Computed values

Formula  Symmetry  Method  Result
tetragonal LaVO4 (100) surface  -  the study of adsorption in HSE06+D4 (starting from r2SCAN's structures)  H adsorption energy (HSE06+D4) -0.19 eV
Mg2ZnO3  Cmc21, No. 36  a hybrid's calculation of manganese's light (HSE06 ΔSCF on r2SCAN+U's structure, scaled to measurement)  E_em(Mn²⁺) 2.316 eV
Hf2ZrO  Cc, No. 9  DFT (r2SCAN)  atomic volume 17.4 Å^3/atom
HfRhSi  Pnma, No. 62  DFT (r2SCAN)  formation energy -1.12 eV/atom